DFT-PBE run on Ag2SiTeO6 in R3, Bi on the Si site, 1 out of 4 (remark: doubtful) finished: net spin moment of the cell = 0.000 μB, largest spin moment on one atom = 0.000 μB
DFT-PBE run on (100)-oriented BaMg2Pb2 surface in P4/nmm, film thickness 7.4 Å finished: work function = 3.56 eV
MS2 run on GaAlNP in P3m1, (11-20) surface, 3.5 Å film (remark: doubtful: it includes the strain energy of another functional's geometry) finished: surface energy = 0.41 J/m2
PBE+D3(BJ) run on titanium(IV) sulfide in P-3m1 finished: energy of formation = -1.43 eV/atom; vs measured: formation enthalpy -407.1 kJ/mol (hexagonal, 298 K)
RPBE run on SnGeSeTe in R3m, I on the Te site, 1 out of 7 (remark: doubtful: it includes the strain energy of another functional's geometry) finished: substitution energy = 0.42 eV
rev-vdW-DF2 run on BiSbSe2Te in Cm, P on the Se site (site 1 of 4), 1 out of 12 finished: substitution energy = 1.33 eV
DFT-PBEsol run on (100)-oriented monoclinic GaAlO3 surface, film thickness 17.7 Å finished: calculated band gap = 2.86 eV; vs measured: GaAlO3 (alloy, R-3c): band gap 6.45 eV (film, XPS energy-loss onset)
DFT (LDA) run on HfZrO4 in Pc, (010) surface, 5.0 Å film (remark: doubtful: it includes the strain energy of another functional's geometry) finished: surface energy = 2.00 J/m2
DFT-PBE run on silicon dioxide in C2/c, Ge on the Si site, 1 out of 12 (remark: doubtful: it includes the strain energy of another functional's geometry) finished: substitution energy = 3.78 eV
DFT-PBEsol run on SrCaO2 in P-6m2, (11-20) surface, 8.5 Å film finished: electron affinity = 1.32 eV
r²SCAN+rVV10 run on (0001)-oriented ScInO3 surface in R-3, film thickness 14.2 Å finished: electron affinity = 2.92 eV
DFT-PBE run on CrNbO4 in I-4m2 finished: net moment = 0.50 μB/atom
DFT-PBEsol run on Li2VAlO4, slab cut parallel to the (100) plane, ~10 Å thick, indexed on the ordered crystal's axes, outermost V replaced by Co finished: largest spin moment on one atom = 2.277 μB
WC run on BFN in P4/mmm, Cl on the O site (next to 1 Fe and 1 Nb), 16.7% Cl doping (remark: not the ground state) finished: density of states within about 0.4 eV of the Fermi level = 0.262 states/eV per atom, spin polarisation near the Fermi level = -58.45 %, net spin moment of the cell = 3.535 μB, largest spin moment on one atom = 3.158 μB
DFT-r2SCAN run on 1T-titanium ditelluride finished: calculated band gap = 0.00 eV; vs measured: band gap 0 eV (metallic, no gap)
DFT-PBEsol run on BiSbTe3, two-dimensional crystal finished: electron affinity = 4.35 eV
DFT-PBE run on W3GeSi5 in Fmm2, Zr on the W site (next to 1 Ge and 9 Si), 1 out of 9 finished: density of states within about 0.4 eV of the Fermi level = 0.213 states/eV per atom
r²SCAN+SOC run on rock salt niobium monocarbide in Fm-3m finished: calculated band gap = 0.00 eV; vs measured: band gap 0 eV (a metal, no gap)
DFT-PBEsol run on MgCd2Zn5O8 in P3m1 finished: lattice constant a = 3.301 Å, lattice constant c = 21.65 Å
DFT-PBEsol run on (11-20)-oriented Sc2CS surface in P3m1, film thickness 5.6 Å finished: electron affinity = 2.49 eV
DFT-r2SCAN run on Ti2TaNbV2N6 in C2 finished: density of states within about 0.4 eV of the Fermi level = 0.528 states/eV per atom, energy of mixing from TiNbVN3 and TiTaVN3 in the Imm2 structure = -2.324 meV/atom
DFT-PBE run on cobalt in I4/mmm, neutral lattice vacancy, 27-atom supercell at +2.4% equibiaxial strain parallel to (001), pure elements as reservoirs finished: defect formation energy = 1.85 eV; vs measured: Co (P63/mmc): vacancy formation energy 1.34 eV (positron angular correlation)
DFT-PBE run on SnGeO4, slab cut parallel to the (010) plane, thickness t ≈ 7 Å (ordered-cell indices) finished: ionization energy = 7.35 eV
DFT-PBEsol run on BaH2 in Pnma, La substituting for Ba, 1 in 8 (remark: doubtful) finished: net spin moment of the cell = 0.386 μB, largest spin moment on one atom = 0.020 μB
DFT-PBEsol run on Na3LiCr2O8 in Amm2 finished: energy of formation = -1.99 eV/atom
SCAN run on (001)-oriented lithium metal surface in Fm-3m, film thickness 19.4 Å finished: surface energy = 0.49 J/m2
DFT-PBE run on MgO in I4/mmm, N substituting for O, under -1.2% of biaxial strain in the (001) plane, 1 in 16 finished: lattice constant a = 2.967 Å, lattice constant c = 4.311 Å, mean distance from the doped site to its 6 nearest neighbours = 2.141 Å, change in volume per atom = 0.674 %
DFT-PBEsol run on (11-20)-oriented Hg2SSe surface in P3m1, film thickness 8.5 Å finished: surface energy = 0.16 J/m2
DFT (LDA) run on bismuth telluride iodide in P3m1, two-dimensional crystal, 1-layer slab (remark: doubtful) finished: electron affinity = 4.15 eV
DFT-PBEsol run on SnSiO4 in Cmmm, (010) surface, 12.9 Å film finished: ionization energy = 7.33 eV
RPBE run on BST50 in P4mm, Pb on the Sr site, 1 out of 4 finished: calculated widest gap near the Fermi level = 1.796 eV, calculated gap between filled and empty levels = 1.796 eV; vs measured: Ba0.5Sr0.5TiO3 (alloy, Pm-3m): optical gap 3.05 eV (film, spin-coated at 5500 rpm on Si, annealed at 850 C, Tauc plot from reflectance)
TPSS run on RbInTe2, slab cut parallel to the (101) plane, ca. 8 Å thick finished: electron affinity = 3.12 eV